First-principles data

Within DFT-LDA, Ti4ZnInC2 (P-6m2) is found to have a formation energy of -0.7 eV/atom.

In8NP7 (P-4m2) was studied in PET-OMat-S (machine-learned potential), where its elastic stiffness constant C44 equals 43.73 GPa, its ν_VRH equals 0.278, its Vickers hardness predicted by an empirical model equals 4.912 GPa, its longitudinal sound velocity vl (polycrystalline) equals 4.698 km/s, its transverse sound velocity vt of the polycrystalline aggregate equals 2.606 km/s and its Debye temperature from elastic wave velocities equals 295.9 K.

Within DFT (PBEsol), Sr4GeTeI2 (P2/m) (+3% strain along [100], no Poisson relaxation) is found to have a lowest ω_opt(Γ) (< 0 if imaginary) of 23.42 1/cm.

Within optPBE-vdW, Hf2V3Co (R-3m) (-2% uniaxial strain along [11-20]) is found to have an electronic DOS in a window of about ±0.2 eV centered on the Fermi energy of 0.879 states/eV per atom, an E_strain of 2.736 meV per atom and a uniaxial stress σ (positive in tension) of -2.624 GPa.

Within TM, VAg (P4/nmm) (using the TiAg cell parameters) (remark: doubtful: the cell isn't fully relaxed) is found to have an electronic DOS in a window of about ±0.2 eV centered on the Fermi energy of 1.049 states/eV per atom, a mean Fermi speed of 2.764 10⁵ m/s, a spin polarization around the Fermi energy of 56.35 % and a largest local magnetic moment (spin contribution) of 0.872 μ_B.

Within DFT (PBEsol), LiYSeTe (R3m) (remark: without LO-TO splitting) is found to have a highest Γ-point phonon frequency of 246 1/cm.

Within MVS, selenium monosulfide (P1) (under biaxial strain of +1.5% in the (010) plane) is found to have a theoretical minimum vertical band gap of 2.446 eV.

When AgBiOSe (P4/nmm) is measured, the band gap is 0.95 eV (powder, diffuse reflectance). AgBiOSe (P4/nmm) was studied in WC+SOC, where its theoretical band gap equals 0.2 eV.

As measured, CoGe2 (phase not stated) has a band gap of 0 eV (metallic, no gap). Within PBEsol+DMFT, cobalt digermanide (P-62m) is found to have a theoretical band gap of 0.0 eV.

CsPdI3 (C2/m) was studied in DFT-LDA, where its formation energy equals -1.1 eV/atom.

Within HSE06 hybrid DFT, Li2Al2Te3Se (C2) is found to have a mass per unit volume of 3.906 g/cc, a mean distance to the closest neighbouring atom of 2.532 Å, an a-axis lattice constant of 12.98 Å, a b of 6.295 Å, a c-axis lattice parameter of 6.198 Å and a conventional-cell β of 117.2 deg.

Sr3HgF8 (Pm-3m) was studied in DFT (PBEsol), where its formation energy equals -3.3 eV/atom.

Ba2Au3Pb (Pmm2) (on the lattice of Ba2Au3Ge) was studied in PET-MAD-S 1.6 (machine-learned potential) (remark: without LO-TO splitting), where its highest Γ-point phonon frequency equals 168 1/cm.

Experiment gives unstrained ZnGeN2 (Pna21) a band gap of 3.2 eV (powder, diffuse reflectance at room temperature). zinc germanium dinitride (I-42d) (+1% biaxial (001) strain at constant perpendicular cell length) was studied in WC, where its theoretical band gap equals 1.5 eV.

Within rVV10, SrBi2O4 (C2/m) (-0.75% biaxial strain in the (100) plane) is found to have a lowest ω_opt(Γ) (< 0 if imaginary) of 37.27 1/cm.

Within Stillinger-Weber (force field), Cd6S3Se2Te (P-4m2) (remark: without LO-TO splitting) is found to have a highest Γ-point phonon frequency of 367 1/cm.

BePb4SSe4 (R3m) was studied in r2SCAN meta-GGA, where its cell volume per atom equals 32 Å3/atom.

YAuS2 (P2/m) was studied in r2SCAN meta-GGA (remark: doubtful), where its relative permittivity εr (electronic contribution, averaged over directions) equals 8.047 and its directionally averaged long-wavelength refractive index equals 2.837.

Within MS2, HfGe (P63/mmc) (started as NiAs type) is found to have a formation energy of -0.5 eV/atom.

ScAgIn (Pm) was studied in HSE06 hybrid DFT, where its electronic DOS in a window of about ±0.4 eV centered on the Fermi energy equals 0.555 states/eV per atom.

Within MACE-MPA-0 (machine-learned potential), In3Al2N2P3 (R3m) is found to have a cell volume per atom of 20 Å3/atom.

Within optB86b-vdW, IrRhZnGa (F-43m) is found to have a cell volume per atom of 14 Å3/atom.

Within DFT (PBEsol), Mg2ZnTe3 (Cmc2_1) is found to have a mass per unit volume of 4.359 g/cc, a mean distance to the closest neighbouring atom of 2.685 Å, an a-axis lattice constant of 13.43 Å, a b of 7.744 Å, a c-axis lattice parameter of 7.281 Å and a mean Zn–neighbor distance (4 nearest neighbors) of 2.637 Å.

Within r²SCAN+D4, CaMgZn2In (I-4m2) is found to have a cell volume per atom of 22 Å3/atom.